DFT results

At the WC level, CdZn3Se3Te in P3m1 (+1.5% uniaxial strain along [11-20]) shows a V/N of 25.1 Å^3/atom. Measurements on unstrained BaMnGe (P4/nmm) find an ordered moment of 3.7 μB (for Mn, by neutron diffraction). According to DFT-PBEsol, BaMnGe in P4/nmm (-3% biaxial strain in the (100) plane) has a density of electronic states g(E) within roughly 0.2 eV on either side of the Fermi level of 0.897 states/eV per atom, a spin polarization around the Fermi energy of -37.85 %, a largest local magnetic moment (spin contribution) of 2.327 μ_B, an E_strained − E_unstrained of 8.649 meV atom⁻¹ and an average in-plane stress (σxx + σyy)/2 (tensile > 0) of -1.662 GPa. According to HSE12s, LaMo₂Ge₂C in P4/mmm has a K0 of 176 GPa. At the HISS level, GeSi5C6 in P31m shows a calculated band gap Eg of 3.70 eV.